Computed values

According to LDA, SSb2Se2 (space group C2/m, No. 12) (at 0.5 gigapascals) (remark: doubtful) has a hole mass (harmonic mean over directions) of 0.406 m_e. At the PBEsol level, Bi2K2MgRb2 (space group R-3m, No. 166) (using the Rb2K2CdBi2 cell parameters) (remark: doubtful: the gap is so narrow that the bands may be inverted) shows a hole mass (harmonic mean over directions) of 1.306 m_e. According to r²SCAN+D3(BJ)-ATM, hexachlorobenzene (C6Cl6) (+0.5% (100) biaxial strain) has a hole mass (harmonic mean over directions) of 3.121 m_e, an energy relative to the unstrained cell of 0.032 meV/atom and a mean in-plane stress, positive in tension of 0.083 GPa. At the LDA level, CdMgO4Sn2 (space group Pmm2, No. 25) (remark: doubtful) shows a hole mass (harmonic mean over directions) of 0.815 m_e. At the PBEsol level, Cs2SrSnGeS4 (space group Cm) shows a hole mass (harmonic mean over directions) of 0.534 m_e. At the PBEsol level, SSe2TeZn4 (space group C222, No. 21) shows a hole mass (harmonic mean over directions) of 0.256 m_e. At the HSE06+D3(BJ) level, CH8N4O4Se (space group P-1, No. 2) (using the CH8N4O4S cell parameters) (remark: doubtful) shows a hole mass (harmonic mean over directions) of 4.862 m_e. At the PBEsol level, AgCl3Mg (space group P-31m, No. 162) (remark: doubtful) shows a hole mass (harmonic mean over directions) of 1.617 m_e. At the PBEsol level, AgZnGaS3 (space group Cm) (remark: doubtful) shows a hole mass (harmonic mean over directions) of 1.052 m_e. According to TM, IrKS2 (space group P-3m1, No. 164) has a hole mass (harmonic mean over directions) of 0.964 m_e. At the LDA level, C4H10O (space group P1, No. 1) (remark: doubtful) shows a hole mass (harmonic mean over directions) of 6.555 m_e. According to r²SCAN+D3(BJ), Al2C6Cl10N2S4 (space group P-1, No. 2) (at 1.5 gigapascals) has a hole mass (harmonic mean over directions) of 3.206 m_e. According to rVV10, C8H12O4 (space group P-1, No. 2) (remark: doubtful) has a hole mass (harmonic mean over directions) of 2.479 m_e. At the MVS level, MgO3Sn2 (space group Pmn21, No. 31) (+2% (001) biaxial strain) shows a hole mass (harmonic mean over directions) of 0.545 m_e and a median energy of the optical transitions of 4.275 eV. At the rev-vdW-DF2 level, Sc2SeTe2 (space group R3m, No. 160) (remark: doubtful: the gap is so narrow that the bands may be inverted) shows a hole mass (harmonic mean over directions) of 0.258 m_e. At the PBEsol level, AuInMg2S4 (space group I-42m, No. 121) (+1% (001) biaxial strain) shows a hole mass (harmonic mean over directions) of 0.440 m_e, an energy relative to the unstrained cell of 0.706 meV/atom and a mean in-plane stress, positive in tension of 0.505 GPa. At the r2SCAN level, As3Be4Cs (space group P4/mmm, No. 123) shows a hole mass (harmonic mean over directions) of 0.281 m_e. At the r²SCAN+D3(BJ) level, C2H6Cl5TaTe (space group Cmc21, No. 36) (at 1 gigapascals) shows a hole mass (harmonic mean over directions) of 1.532 m_e. At the PBEsol level, AsLa3OS2 (space group C2/m, No. 12) (remark: doubtful: the gap is so narrow that the bands may be inverted) shows a hole mass (harmonic mean over directions) of 1.249 m_e. At the vdW-DF level, orthorhombic yttrium chromite (uniaxial strain ∥ [100]: +1.6%) (remark: not the ground state) shows a hole mass (harmonic mean over directions) of 2.519 m_e and a largest spin moment on one atom of 2.743 μB. Measurements on YCrO3 (Pnma) find an ordered moment of 2.45 μB (for Cr, at 12 K, by neutron diffraction, on a powder). According to r2SCAN, magnesium metasilicate post-perovskite (space group Cmcm, No. 63) (remark: doubtful) has a hole mass (harmonic mean over directions) of 1.126 m_e. According to LAK, pyrite-type platinum pernitride (uniaxial strain ∥ [001]: +1.5%) (remark: doubtful) has a hole mass (harmonic mean over directions) of 0.261 m_e. At the rVV10 level, C8H6Se2 (space group P21/c, No. 14) (at 3 gigapascals) shows a hole mass (harmonic mean over directions) of 1.646 m_e. At the r2SCAN level, Hf2MgO5 (space group Cmcm, No. 63) (remark: doubtful) shows a hole mass (harmonic mean over directions) of 1.050 m_e.